Calculated properties

| compound | space group | system | functional | remark | result | expt. |
|---|---|---|---|---|---|---|
| rhombohedral ZnGeIn₄O₈ | R3m | - | PBEsol | - | formation energy -1.44 eV atom⁻¹ | - |
| rhombohedral MgAl₄As₄Se | R3m | - | r²SCAN | - | density ρ 3.611 g/cm^3; average nearest-neighbour interatomic distance 2.463 Å; a-axis length 4.035 Å; unit cell dimension c 49.98 Å; average nearest-neighbor distance at the 4-coordinate Mg site 2.564 Å | - |
| CdHg3S3Se | R3m | - | SevenNet-0 (machine-learned potential) | - | Hill-averaged shear modulus G_H 12.20 GPa; aggregate Young's modulus Y (VRH) 33.68 GPa; single-crystal elastic constant C11 67.33 GPa; single-crystal elastic constant C12 38.30 GPa; single-crystal elastic constant C13 34.28 GPa; single-crystal elastic constant C33 72.23 GPa | - |
| orthorhombic Rb₂CuBr₃Cl | Amm2 | same cell size and shape as Rb₂AgBr₃Cl | r²SCAN | - | average nearest-neighbour interatomic distance 2.665 Å; average nearest-neighbor distance at the 4-coordinate Cu site 2.394 Å | - |
| rhombohedral Ba₂AuP | R3m | - | PET-OMAD-S (machine-learned potential) | - | wavenumber of the lowest-lying optical phonon at the Brillouin zone centre (negative if imaginary) 52.63 cm⁻¹; mean phonon thermal conductivity κ_ph at a temperature of 300 K 0.776 W/m-K; 300 K lattice thermal conductivity (LTC) transverse to the c axis 0.803 W/m-K; κ_L,c(300 K) 0.722 W/m-K; mean phonon thermal conductivity κ_ph at 300 K, excluding phonon-isotope scattering 0.776 W/m-K | - |
| tetragonal Cd₄Co | I4/m | - | r²SCAN | - | computed electronic band gap 0.00 eV | - |
| tetragonal Mg₃GaN₃ | P4/mmm | - | HSE06 | - | compression modulus 106 GPa | - |
| orthorhombic TaAl | Immm | - | MN15-L | - | D(E) averaged from about 0.2 eV below to about 0.2 eV above E_F 0.584 states/eV per atom; average Fermi velocity 5.219 10⁵ m/s | - |
| cubic In₄Co₄BiSb₃ | P4̄3m | - | AM05 | - | formation energy -0.02 eV atom⁻¹ | - |
| monoclinic ordered LiIn₀.₅Al₀.₅SeS | C2 | - | MACE-MPA-0 (machine-learned potential) | - | compression modulus 36 GPa | - |
| monoclinic Ba₄PtP | P2/m | (010) in-plane biaxial strain of -0.5% | LDA | - | D(E) averaged from about 0.2 eV below to about 0.2 eV above E_F 0.693 states/eV per atom | - |
| Sc2HfO2 | Immm | on the lattice of Sc2HfN2 | PBEsol | - | wavenumber of the lowest-lying optical phonon at the Brillouin zone centre (negative if imaginary) 136.7 cm⁻¹ | - |
| orthorhombic Ga₂Al₃P₃Bi₂ | Imm2 | - | DD-r2SCANH | - | computed electronic band gap 0.94 eV | - |
| tetragonal CoPb₂ | I4/mcm | - | r²SCAN | - | atomic volume 20.6 Å³ per atom | - |
| RhNiAg4 | Pmmm | - | PBEsol | - | wavenumber of the lowest-lying optical phonon at the Brillouin zone centre (negative if imaginary) 59.70 cm⁻¹ | - |
| 6H-ZnS | P63mc | at 4.5 GPa | r2SCAN+D4 | - | atomic volume 18.4 Å³ per atom | ZnS (16-layer polytype, P63mc) at ambient pressure: volume 19.78 Å³/atom (diffraction) |
| cubic CsHgCl₃ | - | - | SevenNet-0 (machine-learned potential) | - | wavenumber of the lowest-lying optical phonon at the Brillouin zone centre (negative if imaginary) 26.16 cm⁻¹ | - |
| Cu2GeSSe2 | Cmc21 | -1.2% biaxial strain in the (010) plane | vdW-DF-C09 | - | energy difference ΔE with respect to the unstrained lattice 2.075 meV atom⁻¹; ⟨σ_∥⟩ (tension positive) -1.373 GPa | - |
| cubic ordered In₀.₇₅Ga₀.₂₅N | P4̄3m | - | PBEsol | - | longitudinal wave velocity of the polycrystalline aggregate 5.800 km/s; transverse elastic wave velocity in the polycrystal 3.025 km/s; Debye temperature derived from elastic moduli 414.4 K | - |
| orthorhombic ordered Ga₀.₇₅Al₀.₂₅As₀.₂₅Sb₀.₇₅ | Pmm2 | (100) in-plane biaxial strain of +2.4% | r²SCAN | - | longest Ga bond length in the first coordination shell 2.725 Å; ε_zz (z normal to the (100) plane) -1.115 % | - |
| rhombohedral MgY₂Se₄ | R3̄m | - | r2SCAN+D3(BJ) | - | formation energy -1.67 eV atom⁻¹ | - |
| ScMgAl | Imma | - | HSE06 | - | atomic volume 20.4 Å³ per atom | - |
| orthorhombic TaNb₂AsSb₂ | Imm2 | - | PBEsol | without LO-TO splitting | highest-frequency Γ mode without LO–TO splitting 253 cm⁻¹ | - |
| α-O | C2/m | at 3 GPa | rev-vdW-DF2 | - | atomic volume 13.6 Å³ per atom | - |